Calculated properties

formula & symmetry & case & functional & remark & result & lab value \\
\hline
Fe6 Ga1 Zn1 & P2/m & - & DFT (PBE) & - & net magnetic moment 1.7 μB per atom & - \\
S3 Se1 Sn2 & P3m1 & at 2 GPa & PBE0@PBE & - & computed smallest direct gap 2.364 eV & - \\
Pb5Ge3O8 & Cm & -2% biaxial strain in the (010) plane & HSE06@PBE & - & computed band gap 1.7 eV & - \\
Ni3Cu3Sn2 & Pm & - & MACE-MPA-0 (machine-learned potential) & without LO-TO splitting & highest zone-center phonon frequency 214 cm⁻¹ & - \\
Cl6 Cu1 K2 Pb1 & Fm-3m & at 0.5 GPa & DFT (PBEsol) & - & computed band gap 0.0 eV & - \\
chalcopyrite MgSiAs$_{2}$ & I-42d & - & DFT (PBEsol) & - & shear modulus (Hill average) 26.97 GPa; Young's modulus (Hill average) 70.74 GPa; elastic constant C11 99.29 GPa; elastic constant C12 45.82 GPa; elastic constant C13 53.22 GPa & - \\
N2 O1 Ti2 & Cmc2$_{1}$ & -4.5% uniaxial strain along [100] & DFT (PBEsol) & - & computed band gap 2.0 eV & - \\
Cd1 Li6 Zn1 & R-3m & - & DFT (PBE) & - & density of states within about 0.2 eV of the Fermi level 0.449 states/eV per atom & - \\
Ga3 In1 N4 & P3m1 & +1% biaxial strain in the (0001) plane & GFN1-xTB (tight binding) & - & volume 14 Å³ per atom & - \\
WMoO6 & - & sheet, +1.5% biaxial strain in its plane & DFT (r2SCAN) & doubtful & electron affinity 7.2 eV & - \\
Ga4 S1 Se1 Te2 & P3m1 & +2.4% biaxial strain in the (0001) plane & PBE+D3(BJ) & without LO-TO splitting & highest zone-center phonon frequency 287 cm⁻¹ & - \\
Cs2 S3 & Cmc2$_{1}$ & - & DFT (PBEsol) & - & static dielectric constant 8 & - \\
Al6 O12 Te1 & R-3 & - & HSE06@PBE & - & computed smallest direct gap 5.258 eV & - \\
Na1 Rb5 Se3 & P-62m & - & DFT (PBE) & - & volume 43 Å³ per atom & - \\
Co1 Mn1 Pd1 & P3m1 & - & SevenNet-0 (machine-learned potential) & - & elastic constant C44 72.89 GPa; Poisson's ratio (Hill average) 0.348; longitudinal speed of sound in a polycrystal 6.318 km/s; transverse speed of sound in a polycrystal 3.051 km/s; elastic Debye temperature 443.8 K & - \\
In1 N4 Sc2 Y1 & I-4m2 & +1.5% biaxial strain in the (001) plane, other dimensions held & DFT (r2SCAN) & doubtful & static dielectric constant 114 & - \\
Al2 As2 Ga2 P1 Sb1 & Aem2 & - & GFN1-xTB (tight binding) & - & shear modulus (Hill average) 26.73 GPa; Young's modulus (Hill average) 70.46 GPa; highest zone-centre vibration of the computed cell 386.7 cm⁻¹; energy relative to the Fmm2 order 7.327 meV/atom; Poisson's ratio (Hill average) 0.318; Vickers hardness (empirical estimate) 4.037 GPa & - \\
In1 Na1 Se2 & R-3m & - & DFT (PBEsol) & without LO-TO splitting & highest zone-center phonon frequency 201 cm⁻¹ & - \\
Al2 S1 Se1 & - & two-dimensional (2D) nanosheet & MACE-MPA-0 (machine-learned potential) & - & formation energy -0.7 eV per atom & - \\
Cd1 Pb1 Te2 & P3m1 & - & MACE-MPA-0 (machine-learned potential) & without LO-TO splitting & highest zone-center phonon frequency 122 cm⁻¹ & - \\
Ti2SiGe & Pmmm & -0.8% uniaxial strain along [100] & DFT (PBE) & - & density of states within about 0.2 eV of the Fermi level 0.585 states/eV per atom & - \\
B1 Ni6 Si2 & P-62m & - & DFT (PBEsol) & - & volume 10 Å³ per atom & volume 10.38 Å³/atom (diffraction) \\
GeSi8C & Imm2 & - & PET-OMAD-S (machine-learned potential) & - & lowest optical phonon at the zone centre (negative if imaginary) 90.79 cm⁻¹ & - \\
Ag5 Bi1 S4 & Cmc2$_{1}$ & - & DFT (PBEsol) & - & density 7.230 g/cm³; mean distance to the nearest neighbour 2.488 Å; lattice constant a 7.803 Å; lattice constant b 12.18 Å; lattice constant c 8.474 Å; mean distance from the Bi site to its 3 nearest neighbours 2.590 Å & - \\